GeSnO4 [Cmmm] | GGA-PBE | elastic Debye temperature: 585.8 K
SnSi2C3 [No. 186] | GGA-PBEsol | formation energy: 0.22 eV/atom
TiTa2NbCo8 [P3m1] | vdW-DF-C09 (remark: doubtful: it includes the strain energy of another functional's geometry) | formation energy: -0.28 eV/atom
CoCu [No. 187] | DFT-LDA | formation energy: 0.16 eV/atom
Fe3CoMnNi [No. 99] | DFT-LDA | density: 9.511 g/cm³ | mean distance to the nearest neighbour: 2.397 Å | lattice constant a: 2.398 Å | lattice constant c: 10.32 Å | mean distance from the Mn site to its 14 nearest neighbours: 2.541 Å
GeSi2O6 [No. 5], +2% strain along the [001] axis, no transverse cell relaxation | PBE+D3(BJ) | calculated band gap: 4.52 eV
Fe3PtCo2 [No. 123] | PET-OMat-S (machine-learned potential) | bulk modulus: 189 GPa
Na6Cl5Br [Cmmm] | GGA-PBE | lowest optical phonon at the zone centre (negative if imaginary): 61.90 cm⁻¹ | mean electronic relative permittivity: 2.542 | long-wavelength refractive index (mean over directions): 1.594
LuYAl2O6 [No. 123] | GGA-PBE | density: 6.813 g/cm³ | mean distance to the nearest neighbour: 1.999 Å | lattice constant a: 5.225 Å | lattice constant c: 3.694 Å | mean distance from the Lu site to its 12 nearest neighbours: 2.606 Å
SiGe [No. 187], (10-10) in-plane biaxial strain of -1% | GGA-PBE | volume: 21.7 Å³/atom
CdHgSTe [No. 160] | MACE-MPA-0 (machine-learned potential) | lowest optical phonon at the zone centre (negative if imaginary): 22.96 cm⁻¹
Mn3Fe3GaGe [No. 99], (001) in-plane biaxial strain of +0.75% | GGA-PBE | net magnetic moment: 1.49 μB/atom
ScYGaN3 [C2/c] | GGA-PBE | volume: 12.2 Å³/atom
CaZnAsI [No. 25] | GGA-PBEsol (remark: doubtful) | hole mass (harmonic mean over directions): 1.741 m_e
CoGa [R-3m] | GGA-PBEsol | density of states within about 0.2 eV of the Fermi level: 0.772 states/eV per atom | mean Fermi velocity: 3.702 10⁵ m/s | spin polarisation near the Fermi level: -43.33 % | largest spin moment on one atom: 0.748 μB
FeNi2ZnAl2 [Pm], +2% uniaxial strain along [001] | GGA-PBE | volume: 12.1 Å³/atom
Cs2HfWCl6 [No. 164] | PET-MAD-S 1.6 (machine-learned potential) | lowest optical phonon at the zone centre (negative if imaginary): -63.76 cm⁻¹
MoN [P63/mmc] | r²SCAN | volume: 10.0 Å³/atom; vs measured: MoN (P63mc): volume 10.01 Å³/atom (diffraction)
H12CuSnN2O6 [No. 2], (100) in-plane biaxial strain of -1.5% | r2SCAN+D3(BJ) | lattice constant a: 4.815 Å | lattice constant b: 5.429 Å | lattice constant c: 6.505 Å | density: 3.283 g/cm³ | mean distance to the nearest neighbour: 1.093 Å | shortest distance from Sn to its first shell of neighbours: 2.049 Å
Re3Se5S, sheet | GGA-PBE | density of states within about 0.2 eV of the Fermi level: 0.655 states/eV per atom | spin polarisation near the Fermi level: 57.50 % | largest spin moment on one atom: 0.374 μB
LiTi3Se6 [P-3m1] | PBE+D3(BJ) | volume: 19.4 Å³/atom
α-gallia [No. 167], (0001) in-plane biaxial strain of +3% | GFN1-xTB (tight binding) | energy relative to the unstrained cell: 16.49 meV/atom | mean in-plane stress, positive in tension: 8.092 GPa
AuFeOS [No. 160], (0001) in-plane biaxial strain of +1.2% | r²SCAN (remark: doubtful: the average over energy may be far from the value at the Fermi level itself, and can even change the other way) | density of states within about 0.2 eV of the Fermi level: 0.421 states/eV per atom | mean Fermi velocity: 3.307 10⁵ m/s | spin polarisation near the Fermi level: -32.48 %
rhombohedral BiAlO3 [R3c] | r²SCAN | lattice constant a: 5.369 Å | lattice constant c: 13.33 Å | density: 8.503 g/cm³ | mean distance to the nearest neighbour: 1.961 Å; vs measured: a = 5.375, c = 13.393 Å (trigonal), density 8.201 g/cm³ (perovskite, from unit-cell volume)